Simulation summary

lonsdaleite (carbon) (P63/mmc) by PBEsol => average volume per atom 5.6 A^3/atom [experiment: volume 5.66 Å³/atom (diffraction)]
monoclinic Rb3FeO3 (C2/m) by r2SCAN => maximum site-projected spin moment 3.890 Bohr magnetons
orthorhombic TaBi2VO10 (Amm2) by PBEsol => crystallographic density Dx 5.615 g/cm^3, average distance from each atom to its closest neighbor 1.886 Å, a 7.142 Å, b-axis lattice constant 7.041 Å, cell length c 9.526 Å, mean distance d_avg of the 5 nearest atoms from the Bi site 2.053 Å
orthorhombic PTaF8 (Cmmm), at 1.5 GPa by PBE+D3(BJ) => a 5.801 Å, b-axis lattice constant 7.313 Å, cell length c 6.713 Å, crystallographic density Dx 4.244 g/cm^3, average distance from each atom to its closest neighbor 1.849 Å, mean distance d_avg of the 6 nearest atoms from the P site 2.082 Å
Ru4Ge3Si (R3), +2% biaxial strain in the (0001) plane by GW (G₀W₀@PBE) (remark: doubtful: the step to a band edge, which was taken from another method's bands, may not hold here) => computed lowest direct bandgap 0.336 eV
monoclinic Fe2Co2Pd3Ni (P2/m) by EAM (force field) => K0 170 GPa
tetragonal Ag2PbTiO4 (I-4m2) by PBE => average volume per atom 14.4 A^3/atom
Pb2HfRuO6 (I4/m) by PBEsol => electronic density of states near the Fermi level (within about 0.2 eV) 0.301 states/eV per atom, spin polarization near the Fermi level -84.85 %, maximum site-projected spin moment 1.350 Bohr magnetons